CeB6 (Pm-3m), (111) facet, 7.1 Å film
functional: DFT-LDA
remark: doubtful
density of states within about 0.2 eV of the Fermi level: 0.729 states/eV per atom
spin polarisation near the Fermi level: 52.75 %

GeC, neutral C antisite on the Ge site in a sheet, 32-atom cell
functional: r2SCAN meta-GGA
theoretical widest gap near the Fermi level: 1.876 eV
theoretical gap between filled and empty levels: 1.876 eV

B2NP (P3m1), (11-20) facet, 7.2 Å film
functional: HSE06@PBE
electron affinity: 3.4 eV

InBGa4Al6Sb12 (Cm)
functional: PW91
remark: doubtful: it includes the strain energy of another functional's geometry
energy of mixing from InGa2Al3Sb6 and BGa2Al3Sb6 in the Cm structure: 3.590 meV/atom

Sn3Ge3P7N (P-6)
functional: DFT (PBEsol)
density of states within about 0.4 eV of the Fermi level: 0.098 states/eV per atom
highest zone-centre vibration of the computed cell: 685.9 cm⁻¹

m-ZrO2
functional: rigid-ion Morse (force field)
volume: 12 Å³ per atom
measured: volume = 11.72 Å³/atom (diffraction)

Rb4HCl3 (P4/mmm), (110) surface, 6.5 Å film
functional: DFT (PBE)
ionization potential: 4.0 eV

AlZrHf3ScN2 (P3m1)
functional: SevenNet-l3i5 (machine-learned potential)
energy of formation: -1.0 eV per atom

PbFCl-type BaFI, substitutional Te impurity at the I site, 1 in 8
functional: DFT (PBE)
substitution energy: 2.4 eV

InGaAlAs3 (Imm2)
functional: r2SCAN meta-GGA
hole mass (harmonic mean over directions): 0.147 m_e

Si2GeN4 (P21/m), neutral Ge vacancy defect, 28-atom cell, from the pure elements
functional: DFT (PBE)
defect formation energy: 8.8 eV

MnSeO3 (Pnma)
functional: r2SCAN meta-GGA
remark: not the ground state
net moment: 1.0 μB per atom